Simulation summary

Compound & Space group & Theory & Remark & top zone-centre optical mode [cm-1] & observed \\
\hline
double perovskite Ba2MgWO6 & Fm-3m & optB86b-vdW & without LO-TO splitting & 798 & highest zone-centre phonon = 807 cm⁻¹ (300 K, Raman spectroscopy) \\
cubic zirconia & - & rVV10 & without LO-TO splitting & 549 & ZrO2 (monoclinic, P21/c): highest zone-centre phonon = 757 cm⁻¹ (highest Raman-active mode, Raman spectroscopy) \\
rhombohedral Sb2Te3 & R-3m & vdW-DF2 & without LO-TO splitting & 146 & highest zone-centre phonon = 165 cm⁻¹ (rhombohedral, Raman spectroscopy) \\
rock-salt strontium sulfide & - & LAK & without LO-TO splitting & 190 & zone-centre TO phonon = 185 cm⁻¹ \\
mercurous chloride & I4/mmm & r2SCAN+rVV10, harmonic & without LO-TO splitting & 266 & highest zone-centre phonon = 270 cm⁻¹ (A1g symmetric Hg-Cl stretch, Raman) \\
calcite-type iron borate & R$\bar{3}$c & PET-OMat, harmonic, on a structure that the potential relaxed and DFT didn't & without LO-TO splitting & 1186 & - \\
beta-potassium sulfate & - & PBE0 & without LO-TO splitting & 1194 & highest zone-centre phonon = 1146 cm⁻¹ (powder, Raman) \\
Ta4AlC3 & P63/mmc & B3LYP & without LO-TO splitting & 682 & highest zone-centre phonon = 685 cm⁻¹ (α, highest Raman-active mode, E1g, Raman spectroscopy) \\
rhombohedral chromium tribromide & - & r2SCAN+rVV10 & without LO-TO splitting & 305 & highest zone-centre phonon = 278 cm⁻¹ (rhombohedral BiI3 type, single crystal, Raman spectroscopy) \\
indium antimonide-I & - & HSE06 & without LO-TO splitting & 177 & highest zone-centre phonon = 179.6 cm⁻¹ (zincblende, 300 K, polarized micro-Raman) \\
rubidium chlorate & R3m & r2SCAN & without LO-TO splitting & 945 & - \\
LiYF4 & I41/a & MS2 & without LO-TO splitting & 466 & highest zone-centre phonon = 447 cm⁻¹ (Raman) \\